Calculated properties

MgZnSe₂ (space group R3m), +3% biaxial strain in the (0001) plane, other dimensions held
functional: HSE06
theoretical bandgap: 2.4 eV

orthorhombic perovskite CaZrO₃
functional: r2SCAN
remark: without LO-TO splitting
highest-frequency Γ mode without LO–TO splitting: 770 cm^-1

CdMgS2 (space group Pmn21), +2.4% uniaxial strain along [001], other dimensions held
functional: r2SCAN+D3(BJ)-ATM
static dielectric constant κ: 8

B₃N₂As (space group I4̄m2), +1.5% uniaxial strain along [110]
functional: WC
theoretical bandgap: 0.8 eV

ZrTiCu (space group Imma)
functional: HISS
DOS within ~0.2 eV of EF: 1.071 states/eV per atom

GaTe (space group Fmm2), on the lattice of AlTe
functional: HSE12
theoretical bandgap: 1.4 eV
measured: unstrained GaTe (C2/m): band gap = 1.65 eV (room-temperature photoluminescence peak)

Ba2H2BrI (space group P4mm)
functional: r2SCAN+D3(BJ)
cell volume per atom: 27 Å³ per atom

BaMoF₆ (space group R3̄m)
functional: PBEsol
largest local magnetic moment (spin contribution): 1.226 Bohr magnetons

As₄SeS₃Br₄ (space group Cm)
functional: SCAN
remark: doubtful: it includes the strain energy of another functional's geometry
AsSeBr–AsSBr mixing energy (P21/m endmembers as reference): 6.006 meV/atom

Mg2BeZn3Te6 (space group P3m1)
functional: MN15
theoretical minimum direct band gap: 3.509 eV

Al5N2P3 (space group R3m)
functional: r2SCAN
remark: doubtful
lattice parameter c: 44.26 Å

1T-PtS₂, +3% biaxial strain in the (10-10) plane
functional: SCAN+rVV10
cell volume per atom: 20 Å³ per atom
measured: unstrained PtS2 (P-3m1): volume = 18.26 Å³/atom (diffraction)

Pb5ZnS3Se3 (space group R3)
functional: LDA
remark: doubtful: it includes the strain energy of another functional's geometry
heat of formation: -0.4 eV/atom

CrFeCoGa (space group F4̄3m), on the lattice of CrFeCoSi
functional: optB86b-vdW
remark: doubtful
magnetic moment per atom: 0.5 μB/atom
measured: unstrained CrFeCoGa (cubic quaternary Heusler, LiMgPdSn type, F-43m): saturation moment per atom = 0.5175 μB (8 K, magnetisation isotherm)

PbAg₂Se₂ (space group P3̄m1)
functional: r2SCAN
CBM effective mass: 0.15 m₀

Ti₄SnC₂Se (space group P6̄m2)
functional: PBEsol
remark: doubtful
c-axis electron-phonon resistivity at 300 K: 57.65 μΩ cm

Ti₃Mn (space group Immm)
functional: LDA
DOS within ~0.2 eV of EF: 0.955 states/eV per atom
Fermi-surface average of vF: 2.689 10⁵ m/s

HfSeH₂ (space group Pmn2₁), +2% uniaxial strain along [100]
functional: HSE06
theoretical bandgap: 0.6 eV

Zn₄GaAl (space group Pmmm)
functional: PET-OMat-S (machine-learned potential)
lowest optical phonon frequency at Γ (imaginary shown as negative): 51.80 cm^-1

HfZrNiS₄ (space group Cm), +2% biaxial strain in the (001) plane
functional: HSE06
cell volume per atom: 20 Å³ per atom

Mg₃Hf₂ZrIr₃In₃ (space group Imm2)
functional: PBEsol
remark: doubtful
directionally averaged hole effective mass (harmonic mean): 0.559 m₀

YFI₂ (space group P6₃/mmc)
functional: rVV10
heat of formation: -2.6 eV/atom

Al₃PAs₂ (space group I4̄m2)
functional: SG4
static dielectric constant κ: 11

Y₃Sc₂GaN₆ (space group Cmmm)
functional: TPSS
remark: doubtful: it includes the strain energy of another functional's geometry
heat of formation: -1.5 eV/atom